DFT results

[SevenNet-l3i5 (machine-learned potential)] tetragonal CuRh3Sc4 in No. 123 (remark: without LO-TO splitting): top zone-centre optical mode = 298 cm-1
[r²SCAN+D3(BJ)-ATM] BrH3O, neutral oxygen vacancy in a sheet, calculated in a cell of 35 atoms (remark: doubtful): electron affinity = 1.87 eV
[SOGGA] In4Ga3Te6Se in P-1: volume per atom = 25.9 Å³/atom
[r²SCAN+rVV10] rhombohedral BrRhTe in No. 160: unit-cell parameter a = 3.728 Å, cell parameter along the c axis = 18.86 Å, density = 6.810 g/cm^3, mean distance to the closest neighbouring atom = 2.600 Å, average distance from Rh to its 6 nearest neighbors = 2.616 Å
[MS-B86bl] orthorhombic Ba2Cu4GeSb3 in No. 21: electronic density of states near the Fermi level (within about 0.4 eV) = 0.345 states/eV per atom
[DD-RSH-CAM] hexagonal BrCl2Rb in No. 194, substitutional tellurium impurity at the bromine site, 1 out of 8: calculated electronic gap between occupied and empty levels = 3.490 eV, total spin moment per cell = 1 μB, largest atomic spin magnetic moment = 0.648 μB
[DFT-HSE06] A15 IrV3, substitutional germanium impurity at the iridium site, 1 out of 8: substitution energy = 1.33 eV
[DFT-r2SCAN] Nb3Ru4In in R-3m: unit-cell parameter a = 4.472 Å, cell parameter along the c axis = 22.00 Å
[DFT-PBEsol] trigonal Pt3Si6Ti in No. 156, (11-20) surface plane, 5.7 Å thick film: surface energy = 1.47 J/m²
[DFT-HSE06] tetragonal Mg2N2Zn in No. 139, (110) surface plane, 11.1 Å thick film: electron affinity = 3.05 eV
[EAM (force field)] Zr4CoAg in P4/mmm, (110) surface, 9.0 Å film: surface energy = 1.56 J/m²
[DFT-PBEsol] cubic AlCu4 in No. 198: electronic density of states near the Fermi level (within about 0.4 eV) = 0.309 states/eV per atom
[MACE-MPA-0 (machine-learned potential)] orthorhombic AgBaMg in No. 62, substitutional indium impurity at the magnesium site, 1 out of 8: substitution energy = -0.43 eV
[HSE12s] tetragonal AlInMg in No. 129, (100) surface plane, 7.7 Å thick film (remark: doubtful: it includes the strain energy of another functional's geometry): surface energy = 0.64 J/m²
[DFT-HSE06] orthorhombic AuCu3In in No. 74, (100) surface plane, 8.2 Å thick film: calculated band-gap energy = 0.00 eV
[DFT-PBEsol] orthorhombic Nb2Sn3 in No. 64, (001) surface plane, 7.1 Å thick film: surface energy = 1.56 J/m²
[r²SCAN+SOC] Ag5Cu4 in Fmm2, (010) surface, 5.9 Å film (remark: doubtful: it includes the strain energy of another functional's geometry): surface energy = 1.09 J/m²
[DFT-r2SCAN] orthorhombic Ga2MgPtSr in No. 44, (100) surface plane, 4.4 Å thick film (remark: doubtful): electronic density of states near the Fermi level (within about 0.2 eV) = 0.563 states/eV per atom
[DFT (LDA)] 3R-InSe, substitutional nickel impurity at the indium site (site 2 of 2), 1 out of 14: largest atomic spin magnetic moment = 0.660 μB
[DFT-PBEsol] Rb2ZrCl4Br2 in I4/m, Hf substituting for Zr, 1 in 4: calculated largest E_g near the Fermi energy = 3.204 eV, calculated electronic gap between occupied and empty levels = 3.204 eV [expt.: undoped Rb2ZrCl4Br2 (alloy, Fm-3m): optical gap 3.78 eV (optical band gap)]
[DFT-HSE06] Sc5GeS5, (100) film, about 11 Å thick (on the ordered crystal's own axes), with Y for the outermost Sc: work function φ = 3.03 eV
[DFT-HSE06] monoclinic Cd3Mg2STe4 in No. 8, (010) surface plane, 6.7 Å thick film: calculated band-gap energy = 2.67 eV
[DFT-r2SCAN] triclinic Au10BiZn2 in No. 2, neutral zinc vacancy, calculated in a cell of 26 atoms: electronic density of states near the Fermi level (within about 0.4 eV) = 0.341 states/eV per atom
[DFT-HSE06] hexagonal In3Mg4 in No. 176, substitutional silicon impurity at the indium site, 8.33% Si substitution: electronic density of states near the Fermi level (within about 0.4 eV) = 0.355 states/eV per atom
[PET-MAD-S 1.6 (machine-learned potential)] monoclinic Bi3Sr2 in No. 12, substitutional tin impurity at the bismuth site (9-fold site), 1 out of 15: substitution energy = 0.55 eV
[SevenNet-l3i5 (machine-learned potential)] tetragonal Al5Co2CuRu2 in No. 123: lowest zone-center optical phonon frequency (negative if imaginary) = 62.19 cm-1
[DFT-HSE06] M-type GdTaO4 in C2/c, (010) surface, 11.0 Å film: ionization potential (IP) = 8.05 eV
[DFT-PBEsol] orthorhombic CsCu5Se3 in No. 51, (100) surface plane, 5.0 Å thick film: electron affinity = 3.69 eV
[DFT-HSE06] trigonal Cd3STe2 in No. 156, (11-20) surface plane, 11.1 Å thick film: electron affinity = 3.87 eV
[DFT-PBEsol] AgInZrTe3 in P21/m, (010) surface, 6.1 Å film: mean distance to the closest neighbouring atom = 2.800 Å, height difference between the highest and lowest nuclei in the film = 5.507 Å, shortest interatomic distance = 2.680 Å
[DFT-r2SCAN] GaSiTe4 in I-4, Br substituting for Te, 1 in 20: electronic density of states near the Fermi level (within about 0.4 eV) = 0.577 states/eV per atom
[AM05] monoclinic CsK2Pt2RbTe4 in No. 5 (remark: doubtful): hole effective mass (harmonic mean over directions) = 1.108 m0